First-principles data

HfWTi3C5 (space group R3m), +1% uniaxial strain along [0001]; PET-OMAD-S (machine-learned potential); volume: 10 Å³ per atom
PtCo₃Fe₄ (space group Cmmm), +2% axial strain along [010] at fixed cross-section; PBE (remark: doubtful); energy relative to the unstrained cell: 3.185 meV/atom
carborundum (space group Amm2), (001)-plane biaxial strain: +1%; Tersoff (force field) (remark: doubtful: the result may have an error that comes from the set-up or the analysis; without LO-TO splitting); highest zone-center phonon: 1614 cm⁻¹; vs experiment: unstrained SiC (3-layer polytype, F-43m): highest zone-centre phonon = 795 cm⁻¹ (Raman)
tetragonal hafnium dioxide, under +4.5% shear between [100] and [001]; HSE06@PBE; calculated smallest direct gap: 6.621 eV; vs experiment: unstrained HfO2 (monoclinic, P21/c): smallest direct gap = 5.61 eV (powder, 300 K, diffuse reflectance)
ordered PdNiSi₀.₅Ge₁.₅ (space group Pm), (001)-plane biaxial strain: -2%; SevenNet-0 (machine-learned potential); volume: 15 Å³ per atom
CdTeMoO6, sheet, +3% uniaxial strain in its plane, at right angles to a shortest lattice vector; PBE0@PBE; ionization energy: 9.3 eV
ordered W₀.₅Mo₀.₅S₁.₅Se₀.₅, two-dimensional structure; PBEsol; calculated smallest direct gap: 1.807 eV
Bi₃Te₂Se (space group P3m1); PET-MAD-S 1.6+D3(BJ) (machine-learned potential); elastic constant C44: 19.62 GPa; Poisson's ratio (Hill average): 0.295
Al₃Co₃WTi (space group R3̄m); LDA (remark: doubtful: it includes the strain energy of another functional's geometry); formation energy: -0.2 eV per atom
orthorhombic barium lead oxide; AM05; formation energy: -1.7 eV per atom
AuCu5Sn6 (space group P-3m1), +0.75% uniaxial strain along [0001]; AM05; density of states within about 0.4 eV of the Fermi level: 0.320 states/eV per atom; energy relative to the unstrained cell: 0.486 meV/atom; uniaxial stress, positive in tension: 1.033 GPa
calcium difluoride (space group P4₂/mnm); PBEsol (remark: without LO-TO splitting); highest zone-center phonon: 427 cm⁻¹; vs experiment: CaF2 (fluorite, Fm-3m): highest zone-centre phonon = 320 cm⁻¹ (Raman spectroscopy)
Cu₆PtIr (space group P6̄m2); PET-OMat-S (machine-learned potential); lowest optical phonon at the zone centre (negative if imaginary): 75.95 cm⁻¹
face-centered cubic nickel, -2.25% axial strain along [110] at fixed cross-section; r2SCAN; magnetic moment: 0.7 μB per atom; vs experiment: unstrained Ni (Fm-3m): saturation moment per atom = 0.6 μB (bulk)
half-Heusler BiNiLu; MACE-MPA-0+D3(BJ) (machine-learned potential); lowest optical phonon at the zone centre (negative if imaginary): 135.9 cm⁻¹
ordered Ge₁.₅Si₁.₅N₄ (space group P6̄), (0001)-plane biaxial strain: -1.5%; PBE (remark: doubtful); hole mass (harmonic mean over directions): 1.415 m_e
ZrCaO₂I₂ (space group P4mm); LDA; electron effective mass: 0.71 electron masses
BiAu (space group P4/mmm); revPBE; density of states within about 0.4 eV of the Fermi level: 0.397 states/eV per atom
InN (space group F-43m); LDA; bulk modulus: 144 GPa; vs experiment: InN (P63mc): bulk modulus = 126 GPa (powder)
Al2AsSb (space group R3m); GW (G₀W₀@PBE); calculated smallest direct gap: 1.283 eV
ordered Cd₀.₅Hg₀.₂₅Zn₀.₂₅Te (space group P3m1), 40% unlike-species pairs, P3m1 ordering; Stillinger-Weber (force field); volume: 32 Å³ per atom
ordered Mg₀.₅Zn₀.₅Se (space group P4̄m2); PET-MAD-S 1.6 (machine-learned potential); lowest optical phonon at the zone centre (negative if imaginary): 78.67 cm⁻¹
ordered Mg₀.₇₅Zn₀.₂₅O (space group Cmmm), (001)-plane biaxial strain: -2%; PBEsol; energy relative to the unstrained cell: 9.237 meV/atom; mean in-plane stress, positive in tension: -7.807 GPa
Zn₂MgTe₃ (space group P3m1); revPBE; calculated smallest direct gap: 1.300 eV
Cr₂ZrN₃ (space group Immm); PBE; volume: 10 Å³ per atom
CdCl2-type anhydrous magnesium chloride, under 1 GPa; PBE+D3(BJ); lattice constant a: 3.591 Å; lattice constant c: 17.08 Å; density: 2.487 g/cm³; mean distance to the nearest neighbour: 2.488 Å; shortest distance from Cl to its first shell of neighbours: 2.488 Å; longest distance from Cl to its first shell of neighbours: 2.488 Å; vs experiment: MgCl2 (R-3m) at ambient pressure: a = 3.632, c = 17.795 Å, density = 2.316 g/cm³ (293 K)
Ru₂NbTi (space group P4/mmm); r2SCAN+SOC (remark: doubtful: it includes the strain energy of another functional's geometry); formation energy: -0.5 eV per atom
Re₂AuAgO₈ (space group I4̄); MACE-MPA-0+D3(BJ) (machine-learned potential) (remark: doubtful: it relaxed to a cell whose proportions differ from the given one's by over 8%); formation energy: -1.3 eV per atom
CuNi (space group P6̄m2), (0001)-plane biaxial strain: -1%; PBEsol (remark: doubtful); strain normal to the (0001) plane: 0.666 %
molybdenum sulfoselenide (space group C2/m), (100)-plane biaxial strain: -1%; GFN1-xTB (tight binding) (remark: doubtful: it relaxed to a cell whose proportions differ from the given one's by over 8%); hole mass (harmonic mean over directions): 1.360 m_e; energy relative to the unstrained cell: 2.021 meV/atom; mean in-plane stress, positive in tension: -1.741 GPa
ordered W₀.₅Mo₀.₅S₃ (space group Amm2), (001)-plane biaxial strain: +1.5%; GFN1-xTB (tight binding) (remark: doubtful: it relaxed to a cell whose proportions differ from the given one's by over 8%); volume: 22 Å³ per atom
HgSr₂B₂O₆ (space group R3̄m), biaxially strained by -3% in the (0001) plane, cell otherwise fixed; PBE (remark: doubtful); hole mass (harmonic mean over directions): 1.236 m_e